LaLuO3 (Pnma), +1.6% biaxial strain in the (010) plane, other dimensions held by DFT (PBEsol) -> conduction-band effective mass 2.03 m₀
tetragonal RhLaGe3 (I4mm), +3% biaxial strain in the (110) plane by DFT (PBEsol) -> V/N 20.1 Å³/atom
orthorhombic elemental sulfur (Pbam), +2% uniaxial strain along [001], other dimensions held by DFT-LDA -> mean density of states in a window of roughly ±0.2 eV centred on E_F 0.488 states/eV per atom, mean magnitude of the group velocity on the Fermi surface 7.797 10⁵ m/s, tension-positive uniaxial stress 4.371 GPa
wurtzite zinc monosulfide by mBJ -> conduction-band effective mass 0.27 m₀ [observed: electron mass = 0.28 m_e (experimental value quoted from Madelung's 1992 compilation)]
beta-tridymite silicon(IV) oxide (P63/mmc) by MACE-MPA-0 (machine-learned potential) -> V/N 17.3 Å³/atom [observed: volume = 15.23 Å³/atom (diffraction)]
hexagonal ordered Ta0.4Nb0.6N (P-6m2), -0.75% biaxial strain in the (0001) plane by PW91 (remark: doubtful) -> mean density of states in a window of roughly ±0.2 eV centred on E_F 0.074 states/eV per atom
trigonal ordered GaTe0.125Se0.875 (P3m1) by r2SCAN+rVV10 -> conduction-band effective mass 0.13 m₀
rhombohedral graphite (carbon) (R-3m), started as C2/m by GFN1-xTB (tight binding) -> V/N 8.5 Å³/atom [observed: volume = 8.74 Å³/atom (diffraction)]
tetragonal ordered Ta0.5Nb0.5N (I41/amd) by DFT (PBEsol) -> mean density of states in a window of roughly ±0.2 eV centred on E_F 0.422 states/eV per atom
Ag2PdH2 (I4/mmm) by WC -> mean density of states in a window of roughly ±0.2 eV centred on E_F 0.181 states/eV per atom
zinc-blende aluminum monophosphide, +3.6% uniaxial strain along [110], other dimensions held by GFN1-xTB (tight binding) -> strain-induced change in total energy 10.05 meV per atom, tension-positive uniaxial stress 4.065 GPa
rhombohedral barium metatitanate (R3m) by DFT (PBEsol) -> static dielectric constant κ 62.5 [observed: static permittivity = 500 (trigonal perovskite, 173 to 203 K, approximate, below 100 MHz)]